Formula  Symmetry  System  observed  Theory  Result
In (indium)  P63/mmc  (10-10) surface, 8.7-Å-thick slab  -  PBE+D3  DOS near E_F (about ±0.2 eV) 0.485 states/eV per atom
TaVO5  Pmn21  (100) surface, 7.5 Å film  -  PBE  conduction band minimum below the vacuum level 4.83 eV
Hf2ZrCN2  P-3m1  neutral C_N, pure-element reservoirs, 24-atom supercell  -  MACE-MPA-0 (machine-learned potential)  E_form 1.34 eV
GdScSi2(010) surface  Amm2  12.5-Å-thick slab  -  PBE  magnetization M 1.89 Bohr magnetons per atom
Ta2NbIr  Fm-3m  -  -  PBEsol  heat of formation -0.39 eV per atom
NaInSe2(11-20) surface  R-3m  7.9-Å-thick slab  -  PBEsol  ionisation energy 5.46 eV
S  Pm-3m  -  S (Fddd): volume = 25.32 Å³/atom (diffraction)  PET-OMat-S (machine-learned potential)  V/N 17.2 Å³/atom
ZrPtSi2  Pmma  neutral Zr_Pt, 32 atoms per supercell  -  LDA  DOS near E_F (about ±0.4 eV) 0.483 states/eV per atom
InGaSe2  R3m  freestanding sheet, 3 ML  -  PBE+D3(BJ)  cleaving energy 0.31 J/m2
MgZnO2  R3m  neutral Zn_Mg, biaxially strained by +3% in the (0001) plane ({111} in cubic notation), cell of 28 atoms  -  PBE  avg. 1NN radial relaxation around the defect (+ outward, − inward) 0.015 Å; maximum displacement of a host atom from its unrelaxed position 0.019 Å
rhombohedral CrCl3  R-3  Co substituting for Cr, 1 in 8  -  PBE  total spin magnetic moment of the cell 3 μ_B; largest atomic spin magnetic moment 2.641 μ_B
LiAgCl2  I41/amd  Hg_Ag, 1 of 8 replaced  -  LDA  energy of substitution 0.67 eV